Ta4NbMo3C4 [Pm] by r²SCAN → formation energy per atom -0.49 eV per atom
WSi2 [No. 191] by PW91 → N(E) within ~0.2 eV of E_F 0.432 states/eV per atom, mean carrier speed at the Fermi energy 7.858 10⁵ m/s
beta-Ge3N4 [P63/m] by PBE → conduction-band effective mass 0.23 mₑ
BiRuFe2O6 [No. 146] by PBE (remark: not the ground state) → net magnetic moment μ 0.84 μB/atom
Cu6SbAsSe8 [No. 38], (001) biaxial strain, ε = -0.75% by PET-OMat-S (machine-learned potential) → strain energy 0.526 meV/atom, half-trace of the in-plane stress tensor (compression negative) -0.480 GPa
Cd3In [No. 166] by LAK → theoretical band gap 0.00 eV
BaAlGeH [No. 156] by LDA → V/N 20.1 Å3/atom [measured: volume 21.32 Å³/atom (300 K, diffraction)]
Ba2ZrNbO6 [No. 123], uniaxially strained by -1.5% along [001] by PBE → N(E) within ~0.2 eV of E_F 0.226 states/eV per atom, strain energy 2.831 meV/atom, longitudinal stress in uniaxial tension (+) or compression (−) -4.079 GPa
In4Al4P4Sb3As [No. 160], (0001) biaxial strain, ε = +1% by PBE → strain energy 2.053 meV/atom, half-trace of the in-plane stress tensor (compression negative) 1.185 GPa
PtMoS4 [No. 10], at 0.5 gigapascals by WC → N(E) within ~0.2 eV of E_F 0.562 states/eV per atom
AlP [No. 187] by PET-OMat-S (machine-learned potential) (remark: doubtful: it includes the strain energy of another functional's geometry) → formation energy per atom -0.14 eV per atom [measured: AlP (F-43m): formation enthalpy -166.5 kJ/mol (single crystal, 298 K)]
Y2Sc3N5 [No. 12] by PBE → unit cell dimension a 10.97 angstrom, b-axis length 3.297 angstrom, unit-cell edge length c 8.093 angstrom, density 4.984 g/cm³, mean nearest-neighbor separation 2.281 angstrom, ∠(a, c) of the conventional cell 119.4 degrees
In2PAs [No. 115], (001) biaxial strain, ε = -1.2% by PBE+D3 (remark: without LO-TO splitting) → maximum zone-center phonon frequency (no LO-TO splitting) 296 cm⁻¹
Ge3Si [No. 160], (11-20) biaxial strain, ε = +1.2% by GFN1-xTB (tight binding) (remark: without LO-TO splitting) → maximum zone-center phonon frequency (no LO-TO splitting) 317 cm⁻¹
NiMn [No. 166] by PBEsol (remark: doubtful) → V/N 10.3 Å3/atom [measured: NiMn (P4/mmm): volume 11.89 Å³/atom (diffraction)]
GaFeO3 [No. 221] by PBE → density 5.542 g/cm³, mean nearest-neighbor separation 2.021 angstrom, unit cell dimension a 3.733 angstrom, mean distance between the gallium site and the 12 closest atoms 2.639 angstrom [measured: GaFeO3 (orthorhombic, Pna21): density 5.53 g/cm³ (single crystal, X-ray density, Ga(2-x)Fe(x)O3 with x near 1, X-ray diffraction)]